Calculated properties

orthorhombic NbMoPd2Si2 (Pmn2_1, no. 31) by PET-OMat-S (machine-learned potential) => formation energy -0.5 eV per atom
TaVF (Cm) by GGA-PBEsol (remark: doubtful: it includes the strain energy of another functional's geometry) => formation energy -0.9 eV per atom
tetragonal Ba2Sb (I4/mmm, no. 139) by PET-OMAD-S (machine-learned potential) => formation energy -0.9 eV per atom
monoclinic YVS6 (Pm, no. 6) by rev-vdW-DF2 => formation energy -1.0 eV per atom
trigonal In3PAsSb (P3m1, no. 156) by PET-OMAD-S (machine-learned potential) => formation energy -0.1 eV per atom
WP2 (Cmc21) by AM05 (remark: doubtful: it includes the strain energy of another functional's geometry) => formation energy -0.5 eV per atom
rhombohedral ordered GaP0.8As0.2 (R3m, no. 160) by MACE-MPA-0 (machine-learned potential) => formation energy -0.4 eV per atom
Sc2TiSiO7 (Cm) by DFT-LDA => formation energy -3.6 eV per atom
orthorhombic ZrVB4 (Immm, no. 71) by MACE-MPA-0 (machine-learned potential) => formation energy -0.8 eV per atom
monoclinic InGaAl4N6 (Cm, no. 8) by DFT-LDA (remark: doubtful: it includes the strain energy of another functional's geometry) => formation energy -1.3 eV per atom
monoclinic ordered Hf0.5Zr0.5O2 (P2_1/c, no. 14) by vdW-DF-cx (remark: doubtful: it includes the strain energy of another functional's geometry) => formation energy -3.6 eV per atom
tetragonal HfGeZrTiO8 (I-4, no. 82) by BLYP => formation energy -3.1 eV per atom
monoclinic MoTe2 (P2_1/m, no. 11) by PBE+D3(BJ) => formation energy -0.2 eV per atom [lab value: formation enthalpy = -84 kJ/mol (powder, 298.15 K, quoted from O'Hare and Hope)]
monoclinic SnPt4Se10 (C2/m, no. 12) by PBE+D3(BJ) => formation energy -0.4 eV per atom
orthorhombic PtSn4 (Ccce, no. 68) by PET-OMAD-S (machine-learned potential) => formation energy -0.3 eV per atom
orthorhombic Si2CGe (Pmn2_1, no. 31) by r²SCAN (remark: doubtful: it includes the strain energy of another functional's geometry) => formation energy 0.3 eV per atom